In experiments on Nb2CIn (P63/mmc), the density is 8.3 g/cm³ (theoretical density from lattice parameters) and a = 3.172, c = 14.37 Å (powder). Calculations on Nb2CIn MAX phase [P63/mmc] with DFT-r2SCAN yield a density ρ of 8.196 g cm⁻³, an average nearest-neighbor distance of 2.401 Å, a length of lattice vector a of 3.182 Å, a c-axis lattice parameter of 14.45 Å and a ⟨dNN⟩ (In site, 12-fold coordination) of 3.111 Å.
Calculations on Ta3VO10 [Pm] (+2% biaxial strain in the (001) plane, other dimensions held) with PBE0 yield a calculated lowest direct bandgap of 3.659 eV.
Calculations on HfZr3O8 [Amm2] (-3% biaxial strain in the (001) plane) with DFT-PBEsol yield a length of lattice vector a of 3.471 Å, a b-axis length of 6.940 Å, a c-axis lattice parameter of 10.49 Å, a density ρ of 7.625 g cm⁻³, an average nearest-neighbor distance of 2.041 Å and a min. O–1NN distance of 2.030 Å.
Calculations on NbHf₂O₆ [P3̄m1] with MACE-MPA-0 (machine-learned potential) (remark: without LO-TO splitting) yield a highest Γ-point phonon frequency of 595 1/cm.